In₂Ga₂P₃As [Cm, no. 8] / vdW-DF-cx (remark: doubtful: it includes the strain energy of another functional's geometry) / ΔE_f: -0.25 eV per atom
CdGeI₄ [Pm, no. 6], 2D sheet, 1L / PBE+D3(BJ) / ionization potential (IP): 5.88 eV
Zr₂TaNb₅N₅ [Pmm2, no. 25], neutral nitrogen-site vacancy (VN) (site 4 of 5), relative to the pure elements, supercell of 26 atoms / MACE-MPA-0 (machine-learned potential) / formation energy E_f: 2.64 eV
GeSi₅N₈ [I4̄, no. 82], nitrogen-site carbon (CN) (next to 1 Ge and 2 Si), site fraction 1/16 / r²SCAN / net spin magnetic moment per cell: 1 Bohr magnetons / maximum atom-resolved spin moment: 0.396 Bohr magnetons
LiNiCdIn(110) [F4̄3m, no. 216], 4.5 Å thick film / PET-OMat-S (machine-learned potential) / surface energy: 0.77 J m-2
CoCu [P-6m2], (11-20) surface, 3.7 Å film / GGA-PBE / surface energy: 1.91 J m-2
rock salt KF(001), 21.2 Å thick film / SCAN / electron affinity: 0.32 eV
half-Heusler TaRuSb, ruthenium-site manganese (MnRu), site fraction 1/8 / GGA-PBE (remark: doubtful: the moment doesn't fit the electron count, so bands are partly filled on this k-mesh) / net spin magnetic moment per cell: 0.646 Bohr magnetons / maximum atom-resolved spin moment: 0.528 Bohr magnetons
cubic BaZrO₃ [Pm3̄m, no. 221] / LDA / volume: 14.3 Å³/atom [experimental value: volume 14.73 Å³/atom (diffraction)]
MnCoAl₂, (110) slab, thickness of about 8 Å, with substitution of the outermost Al by Sn / optB86b-vdW / electron work function: 4.43 eV
HfPtS₂Se₂ [Pm, no. 6], 2D sheet, 1L / LDA / CBM effective mass: 0.39 m_0
Tm4CdHgS8 [F-43m] / MACE-MPA-0 (machine-learned potential) / K_0: 61 GPa
PtCu₄(001) [Immm, no. 71], 13.2 Å thick film / r²SCAN / density of states within about 0.2 eV of the Fermi energy: 0.388 states/eV per atom
ReSi [P2₁3, no. 198], rhenium-site manganese (MnRe), site fraction 1/16 / GGA-PBEsol / energy of substitution: -0.33 eV
Hg₃S₂Te(112̄0) [P3m1, no. 156], 4.4 Å thick film / PBE+D3(BJ) / theoretical band gap: 1.27 eV
Lu2Si2O7 [C2/m] / r²SCAN (remark: doubtful: it includes the strain energy of another functional's geometry) / ΔE_f: -3.52 eV per atom
Janus PtSSe, 2D sheet, number of layers: 3 / optB88-vdW / cleavage energy: 0.52 J m-2
Li2Fe2CS [P4mm], As substituting for C, 1 in 4 / GGA-PBEsol / cell length a: 3.565 Å / c-axis length: 5.509 Å / mean dopant–neighbour distance over the 4 closest atoms: 2.314 Å / relative change in mean atomic volume: 6.127 %
Sn2HfGeN4 [Cm] / LDA / theoretical band gap: 1.12 eV
Ga2PSb [Pmn21], (100) surface, 8.3 Å film / GGA-PBE / theoretical band gap: 1.25 eV
Li₄Si₂PN₃ [Amm2, no. 38] / r²SCAN (remark: doubtful: it includes the strain energy of another functional's geometry) / ΔE_f: -0.36 eV per atom
Ta₂NbWAl₁₂ [Pmmm, no. 47], neutral tantalum-site vacancy (VTa), relative to the pure elements, supercell of 32 atoms / r²SCAN+SOC (remark: doubtful: it includes the strain energy of another functional's geometry) / formation energy E_f: 2.04 eV
Ge₂SnN₄ [R3m, no. 160] / PET-OMat-S (machine-learned potential) / Hill shear modulus: 120.4 GPa / aggregate Young's modulus Y (VRH): 297.0 GPa / second-order elastic constant C11: 377.0 GPa / second-order elastic constant C12: 109.7 GPa / second-order elastic constant C13: 76.06 GPa / second-order elastic constant C33: 393.6 GPa
Rb2ClI [P4/mmm], (110) surface, 8.8 Å film / HSE06@PBE / electron affinity: 1.45 eV